Benchmark for SrAg6O4 (Pnna)

### Volume
| source | value | notes |
|---|---|---|
| DFT (r2SCAN) | 16.44 Å³/atom | calculated |
| experiment | 16.39 Å³/atom | diffraction |